First-principles data

According to SevenNet-l3i5 (machine-learned potential), YNbO4 in Cmmm has a volume of 14 Å3/atom. In experiments on YNbO4 (C2/c), the volume is 12.22 Å³/atom (diffraction). At the PET-OMAD-S+D3(BJ) (machine-learned potential) level, ordered Sr0.5Ba0.5ZrO3 in #123 (under uniaxial strain of +0.75% in the [100] direction) shows a volume of 14 Å3/atom. According to rev-vdW-DF2, Ge2InSbTe5 in #156 (under uniaxial strain of -1.5% in the [1-100] direction) has a volume of 31 Å3/atom. At the GGA-PBEsol level, the Li-Ag-Pb compound Li2AgPb in #216 shows a volume of 18 Å3/atom. Experiment gives Li2AgPb (F-43m) a volume of 18.61 Å³/atom (diffraction). At the GGA-PBE level, W3CrC2N2 in #42 shows a volume of 10 Å3/atom. At the optB88-vdW level, ordered Ba0.5Sr0.5TiO3 in #225 shows a volume of 13 Å3/atom. At the r²SCAN level, ordered Hf0.5Ti0.5O2 in #119 ((001)-plane biaxial strain: +0.8%) shows a volume of 13 Å3/atom. At the GGA-PBEsol level, L12 FeNi3 in Pm-3m shows a volume of 11 Å3/atom. In experiments on it, the volume is 11.14 Å³/atom (diffraction). At the MACE-MPA-0 (machine-learned potential) level, Ti2HfCN2 in I4/mmm (-3% uniaxial strain along [001]) shows a volume of 10 Å3/atom. According to PET-MAD-S 1.6 (machine-learned potential), SrCaHfZrO6 in F-43m has a volume of 14 Å3/atom. At the GGA-PBEsol level, ordered Zn0.5Cd0.5Ga0.5Al1.5O4 in #160 shows a volume of 10 Å3/atom. According to GGA-PBEsol, LiGaTaP3 in Ama2 has a volume of 16 Å3/atom. According to rev-vdW-DF2, ordered W0.25Mo0.75Te2 in #6 has a volume of 26 Å3/atom. At the GFN1-xTB (tight binding) level, the cobalt platinum silicide Co3PtSi4 in #146 shows a volume of 13 Å3/atom. According to MACE-MPA-0 (machine-learned potential), Ti2CuMnY4O12 in #2 ((001)-plane biaxial strain: -3%) has a volume of 12 Å3/atom. According to GGA-PBEsol, Sn3TeSSe4 in #8 has a volume of 26 Å3/atom. At the GFN1-xTB (tight binding) level, ReNb3S4Se4 in #156 ((0001)-plane biaxial strain: -2%) (remark: doubtful: it relaxed to a cell whose proportions differ from the given one's by over 8%) shows a volume of 16 Å3/atom. At the EAM (force field) level, L12 PdNi3 shows a volume of 12 Å3/atom. At the GFN1-xTB (tight binding) level, SnSi5Ge6 in #115 shows a volume of 24 Å3/atom. According to GGA-PBEsol, the Re-Co-Pt compound Re3Co3Pt2 in #187 has a volume of 13 Å3/atom. According to PET-OMat-S (machine-learned potential), ordered Cd0.75Zn0.25S0.25Se0.75 in #6 has a volume of 27 Å3/atom. At the PBE+U level, BaSb2Fe2O7 in R32 shows a volume of 19 Å3/atom. At the r²SCAN level, CsLiZnF4 in P4/mmm shows a volume of 16 Å3/atom. According to rVV10, TaFeS2Se2 in #187 has a volume of 20 Å3/atom.